{"compound": "SrY3Mg2", "space_group": "P6/mmm", "method": "GGA-PBEsol", "cell volume per atom [Å³/atom]": 34.2}
{"compound": "LiBe2F5", "space_group": "C2221", "method": "r²SCAN+rVV10", "static dielectric constant ε_0": 3.5}
{"compound": "Rb2SbCl5", "space_group": "I4mm", "method": "r²SCAN+rVV10", "net magnetic moment μ [μB/atom]": 0.00}
{"compound": "HfVNiRh5", "space_group": "P4/mmm", "method": "GGA-PBEsol", "net magnetic moment μ [μB/atom]": 0.00}
{"compound": "B2 AgF", "expt.": "AgF (Fm-3m): volume 14.89 Å³/atom (diffraction)", "method": "r²SCAN", "cell volume per atom [Å³/atom]": 13.2}
{"compound": "Li3AlF6", "space_group": "C2", "method": "r²SCAN, harmonic", "minimum optical phonon frequency at q = 0 (r2SCAN, imaginary given as negative) [cm^-1]": 71, "highest zone-centre mode frequency from r²SCAN, neglecting LO–TO splitting [cm^-1]": 633, "lowest cell-doubling phonon frequency (r2SCAN, negative if imaginary) [cm^-1]": 54, "r²SCAN minimum phonon frequency (negative if imaginary, otherwise set to 0) [cm^-1]": 0, "maximum phonon energy ħω_max (r²SCAN) [cm^-1]": 729, "average phonon frequency (r2SCAN) [cm^-1]": 348}
{"compound": "Lu2Pd2Pb", "space_group": "P4/mbm", "expt.": "volume 21.07 Å³/atom (diffraction)", "method": "r²SCAN+rVV10", "cell volume per atom [Å³/atom]": 20.9}
{"compound": "Au3OI", "space_group": "R3m", "method": "r²SCAN+rVV10", "net magnetic moment μ [μB/atom]": 0.00}
{"compound": "K3As", "space_group": "P63/mmc", "method": "r²SCAN", "computed band gap E_g [eV]": 0.52}
{"compound": "GeClF", "space_group": "P21/c", "method": "HSE06", "computed smallest direct band-gap energy E_g,dir [eV]": 4.82}
{"compound": "BaHfN2", "space_group": "P4/nmm", "method": "LDA", "attenuation length at a wavelength of 30.4 nm from time-dependent DFT [nm]": 12.3, "attenuation length at a wavelength of 58.4 nm from time-dependent DFT [nm]": 7.1, "reflectivity at 30.4 nm (TDDFT) [%]": 1.31, "reflectivity at 58.4 nm (TDDFT) [%]": 10.4}
{"compound": "NaCdF3", "space_group": "R3c", "method": "r²SCAN, at 0 K, by one route", "spontaneous polarization P_s [μC cm⁻²]": 30.1}
{"compound": "Li2BeF4", "space_group": "P-1", "expt.": "Li2BeF4 (R-3): formation enthalpy -2273 kJ/mol, or -3.365 eV/atom (298 K, Kubaschewski's thermochemical tables)", "method": "r²SCAN+rVV10", "E_f [eV atom⁻¹]": -3.33}
{"compound": "Zr2Nb3Mo", "space_group": "R-3m", "method": "r²SCAN", "cell volume per atom [Å³/atom]": 19.7}
{"compound": "V2Ni2Al", "space_group": "I4/mmm", "method": "GGA-PBE", "net magnetic moment μ [μB/atom]": 0.09}
{"compound": "elpasolite Rb2NaInF6", "method": "HSE06", "computed smallest direct band-gap energy E_g,dir [eV]": 7.71, "ρ_calc [g/cm^3]": 4.20, "decomposition energy (negative if stable) [meV per atom]": -32}
{"compound": "SbAsF6", "space_group": "Fdd2", "method": "r²SCAN", "net magnetic moment μ [μB/atom]": 0.00}
{"compound": "Pb2BrCl3", "space_group": "Pmn21", "method": "r²SCAN", "high-frequency dielectric constant ε_∞ (r2SCAN)": 5.06}
{"compound": "LaRhN", "space_group": "P42/mmc", "method": "r²SCAN", "E_f [eV atom⁻¹]": -1.01}
{"compound": "Ti2O3F2", "space_group": "Cm", "method": "vdW-DF3-opt2", "ρ_calc [g/cm^3]": 3.30, "decomposition energy (negative if stable) [meV per atom]": 86}
{"compound": "rock-salt ThSe", "expt.": "density 10.2 g/cm³ (NaCl type, X-ray density, X-ray diffraction)", "method": "r²SCAN+rVV10", "ρ_calc [g/cm^3]": 9.95, "cohesive energy (E_coh) [eV atom⁻¹]": 6.27, "DOS at E_F [per eV per atom]": 0.705}
{"compound": "LiHg3", "space_group": "P63/mmc", "method": "r²SCAN", "ρ_calc [g/cm^3]": 11.76, "decomposition energy (negative if stable) [meV per atom]": 7, "cohesive energy (E_coh) [eV atom⁻¹]": 0.95, "DOS at E_F [per eV per atom]": 0.27}
{"compound": "Nd3CuSnS7", "space_group": "P63", "method": "GGA-PBEsol", "remark": "4f levels left out", "computed smallest direct band-gap energy E_g,dir [eV]": 1.77}
{"compound": "RbAl3P6O20", "space_group": "C2221", "method": "r²SCAN", "ρ_calc [g/cm^3]": 2.91, "decomposition energy (negative if stable) [meV per atom]": -7, "cohesive energy (E_coh) [eV atom⁻¹]": 5.64}